* double perovskite Ba2DySbO6: HSE06 (remark: 4f levels left out) computed energy band gap 5.87 eV; vs measured: band gap 4.52 eV (UV-Vis reflectance)
* TiNS4 (P-1): HSE06 computed energy band gap 1.34 eV
* Li2GeTeO6 (P-31c): r²SCAN computed energy band gap 3.97 eV; vs measured: Li2GeTeO6 (R3): band gap 4.65 eV (powder, diffuse reflectance)
* LuHTe (Pnma): HSE06 computed energy band gap 1.02 eV
* barium niobium oxide Ba5Nb4O15 (P-3m1): r²SCAN computed energy band gap 3.21 eV; vs measured: band gap 3.85 eV (layered perovskite)
* ordered Sr0.5Ca0.5O (Fd-3m): HSE06 computed energy band gap 4.83 eV
* potassium gold selenide KAuSe (Cmcm): HSE06 computed energy band gap 2.74 eV
* Li2SiN2 (Ibam): HSE06 computed energy band gap 5.24 eV
* BiCdSe2Br (Pnma): HSE06 computed energy band gap 2.20 eV
* Sr2LuO2(BO3) (Pm): HSE06 computed energy band gap 5.10 eV
* sodium silver bromide Na4AgBr5 (R-3m): HSE06 computed energy band gap 3.99 eV
* potassium thallium scandium fluoride KTl2ScF6 (I4/m): HSE06 computed energy band gap 5.51 eV
* Na6(SO4)2ClF (Fm-3m): r²SCAN computed energy band gap 5.62 eV
* layered α-LiAlO2: DD-r2SCANH computed energy band gap 10.72 eV
* rubidium scandium sulfide Rb4Sc5S10 (C2/m): r²SCAN computed energy band gap 0.00 eV
* rubidium sodium gold oxide RbNa2AuO2 (Pnnm): r2SCANh computed energy band gap 3.31 eV
* CdTeO3 (R-3): r2SCAN+rVV10 computed energy band gap 3.10 eV; vs measured: CdTeO3 (phase not stated): band gap 3.9 eV (direct)
* ordered In0.5Al0.5F2 (P4/mbm): evGW0 computed energy band gap 5.53 eV
* Li4Ti4NbVF30 (I41/a): r2SCAN+rVV10 computed energy band gap 3.31 eV
* cerium molybdenum ruthenium boride CeMo3Ru3B5 (P-6): r²SCAN computed energy band gap 0.00 eV
* KB2F7 (P212121): r²SCAN computed energy band gap 9.23 eV
* Ba3Cd2Sb2Te2 (R-3m): HSE06 computed energy band gap 0.69 eV
* lithium lead sulfide Li2Pb2S3 (C2/c): HSE06 computed energy band gap 1.51 eV
* Cs2NaAcCl6 (Fm-3m): r2SCAN+rVV10 computed energy band gap 5.78 eV
* SrAgTeF (P4/nmm): r2SCANh computed energy band gap 2.39 eV
* LiClO4 (I41/amd): rev-vdW-DF2 computed energy band gap 5.52 eV
* rhombohedral perovskite HgTiO3 (R-3c): HSE06 computed energy band gap 2.79 eV
* ordered Mg0.75Cd0.25S (P-43m): HSE06 computed energy band gap 3.81 eV
* PbV3O6(PO4) (Pna21): HSE06 computed energy band gap 2.62 eV
* YHfF7 (P21): HSE06 computed energy band gap 9.18 eV
* potassium gold oxide KAuO2 (Pmmm): HSE06 computed energy band gap 2.97 eV
* calcium yttrium telluride Ca3Y2Te6 (R-3m): HSE06 computed energy band gap 1.78 eV